Task: estimate the PBEsol result for Na3Cr3GeO8 (P2/m) (uniaxial [010] strain of -1%).
Answer: mh* (harmonic average over directions) 3.094 mₑ, largest local spin magnetic moment μ_spin 2.722 Bohr magnetons, energy relative to the unstrained structure 1.036 meV per atom and longitudinal stress in uniaxial tension (+) or compression (−) -2.861 GPa

Q: What does SevenNet-l3i5 (machine-learned potential) give for copper(I) gallium oxide (P3m1)?
A: The incompressibility is 114 GPa.
In the lab, CuGaO2 (delafossite, R-3m) shows a bulk modulus of 202 GPa (powder).

Task: estimate the PBE result for AuIn (P4/mmm).
Answer: density ρ 12.07 g/cm3, nearest-neighbor distance averaged over all atoms 3.033 Å, lattice parameter a 3.459 Å, unit cell dimension c 3.586 Å and mean Au-site bond distance (CN = 12) 3.175 Å

Task: estimate the PBE result for WVN2 (P6_3/mmc) (uniaxial ε_[11-20] = +3.6%, ε⊥ = 0).
Answer: nearest-neighbor distance averaged over all atoms 2.113 Å, minimum first-shell coordination distance d_min of N 2.083 Å and distance from nitrogen to the furthest atom in its first coordination sphere 2.214 Å

Q: What does LDA give for PdPt2NiSi4 (Pm) (under 4 GPa)?
A: The atomic volume is 13.6 Å³ per atom.

Q: What does PBE+D3(BJ) give for TiSn2S4Se2 (P-3m1) (biaxially strained by -0.8% in the (0001) plane)?
A: The energy relative to the unstrained structure is 1.394 meV per atom and the mean in-plane stress (negative in compression) is -1.210 GPa.

Q: What does PBE give for Hf2TiVO8 (Pm) (remark: doubtful: the gap is so narrow that the bands may be inverted)?
A: The electron effective mass m* is 1.50 mₑ.

Q: What does PBEsol give for Ba2CaTeO6 (Fm-3m)?
A: The lattice parameter a is 8.397 Å, the density ρ is 6.040 g/cm3, the nearest-neighbor distance averaged over all atoms is 2.178 Å, the minimum first-shell coordination distance d_min of Ca is 2.259 Å and the distance from calcium to the furthest atom in its first coordination sphere is 2.259 Å.
When Ba2CaTeO6 (Fm-3m) is measured, a = 8.354 Å (cubic double perovskite (elpasolite type), single crystal, 293 K, single-crystal X-ray diffraction) and the density is 6.04 g/cm³ (perovskite-type, X-ray density).

Task: estimate the PBEsol result for orthorhombic dibarium silicate (biaxially strained by +1.5% in the (010) plane).
Answer: atomic volume 15.9 Å³ per atom
In the lab, unstrained Ba2SiO4 (Pnma) shows a volume of 15.84 Å³/atom (diffraction).

Q: What does GW (G₀W₀@LDA) give for ZrPtS4 (P2/m) (remark: doubtful: the step to a band edge, which was taken from another method's bands, may not hold here)?
A: The calculated electronic band gap is 1.16 eV.

Q: What does LAK give for AlNbO4 (P-4m2)?
A: The atomic volume is 10.2 Å³ per atom.

Q: What does SevenNet-l3i5 (machine-learned potential) give for Ba2SrTi3O9 (P-3m1)?
A: The atomic volume is 12.8 Å³ per atom.

Task: estimate the LDA result for ordered MoSe1.5Te0.5 (P3m1) (24% unlike-species pairs, P3m1 ordering).
Answer: atomic volume 20.9 Å³ per atom

Task: estimate the PET-OMAD-S (machine-learned potential) result for SnSi2C3 (Cmc21).
Answer: formation energy per atom 0.10 eV/atom

Q: What does LDA give for Y2CuO4 (I4/mmm) (under 4 GPa) (remark: doubtful)?
A: The density of states within about 0.2 eV of the Fermi energy is 0.097 states/eV per atom.

Q: What does MACE-MPA-0+D3(BJ) (machine-learned potential) give for lithium indate (P4_12_12)?
A: The atomic volume is 13.6 Å³ per atom.